First-principles data

| formula | space group | system | experiment | theory | remark | cell volume per atom [A^3/atom] |
|---|---|---|---|---|---|---|
| Mn2IrCo2PdGa2 | P-4m2, No. 115 | pressurized to 8 GPa | - | DFT (PBEsol) | - | 12 |
| ordered KBr0.8I0.2 | C2/m, No. 12 | - | - | PET-MAD-S 1.6 (machine-learned potential) | - | 38 |
| Zn2SnPbAs2Sb2 | Fmm2, No. 42 | - | - | DFT (r2SCAN) | - | 29 |
| SrNbF6 | Fm-3m | - | - | DFT (PBEsol) | - | 21 |
| PdNb2Se6 | C2/m, No. 12 | -1% biaxial strain parallel to (100) | - | rVV10 | - | 23 |
| NbF4 | I4/mmm, No. 139 | - | - | rVV10 | - | 13 |
| Ag4TeO4S | P213 | at 5 GPa | - | DFT (PBEsol) | - | 15 |
| PdAuAl2 | P4/mmm | - | - | TM | - | 15 |
| Sr2TaNbN2O4 | P4cc | at 2.5 GPa | - | DFT (r2SCAN) | - | 13 |
| AsInS2 | R3m | - | - | DFT (LDA) | doubtful: it relaxed to a cell whose proportions differ from the given one's by over 8% | 21 |
| ordered Cd0.4Hg0.4Zn0.2Se0.6S0.4 | Cm, No. 8 | -1% biaxial strain parallel to (100) | - | hybrid DFT (HSE06) | - | 26 |
| Au6ZnGa | Cmmm | - | - | DFT (PBEsol) | - | 17 |
| Cd2PbS3 | P-3m1 | - | - | MACE-MPA-0 (machine-learned potential) | - | 23 |
| Hf2MoIn | P4/mmm, No. 123 | - | - | DFT (r2SCAN) | - | 20 |
| Ti2Co | I4/mmm, No. 139 | - | Ti2Co (Fd-3m): volume = 12.70 Å³/atom (diffraction) | PET-OMat-S (machine-learned potential) | - | 14 |
| Zr6IrSe2 | P-62m | - | - | DFT (r2SCAN) | - | 20 |
| SrCu2O2 | I4_1/amd, No. 141 | +2% biaxial strain parallel to (100) | - | hybrid DFT (HSE06) | - | 15 |
| MnFe3PtNi | Pmm2, No. 25 | pressurized to 2.5 GPa | - | DFT (PBEsol) | doubtful | 12 |
| L12 FePd3 | - | - | - | SevenNet-l3i5 (machine-learned potential) | - | 15 |
| MgCd5Se2Te4 | P3m1, No. 156 | - | - | PET-OMat-S (machine-learned potential) | - | 34 |
| ordered Hf0.5Zr0.25Ti0.25N | C2/m, No. 12 | - | - | DFT (r2SCAN) | - | 11 |
| ordered FeSi0.5Ge0.5 | P2_1, No. 4 | - | - | DFT (r2SCAN) | doubtful | 12 |
| B11 TiAg | P4/nmm, No. 129 | - | TiAg (P4/mmm): volume = 17.17 Å³/atom (diffraction) | PET-MAD-S 1.6 (machine-learned potential) | - | 17 |
| RbCd2Zn2As3 | P-4m2, No. 115 | - | - | PBE0 | - | 25 |
| InB3P3As | Cm | at 2 GPa | - | DFT (PBEsol) | - | 15 |
| GaIn5As3Sb3 | Pmm2, No. 25 | uniaxially strained by +1.2% along [100] | - | DFT (PBEsol) | - | 31 |
| La3Pd4Cu4 | Immm, No. 71 | uniaxially strained by +1.5% along [100] | - | DFT (PBEsol) | - | 19 |
| YLuAl2O6 | P-3m1, No. 164 | - | - | revTPSS | - | 11 |
| V3MoC4 | I4/mmm, No. 139 | - | - | DFT (PBEsol) | - | 9 |
| Sc4ZrAg5 | P4/mmm, No. 123 | - | - | HSE12s | - | 20 |
| TiSnPt2S8 | C2/m, No. 12 | uniaxially strained by +0.8% along [001] | - | DFT (r2SCAN) | - | 21 |
| Ga4Se3S | Cm | Cm order with 50% unlike pairs | - | HSE06+D3 | - | 24 |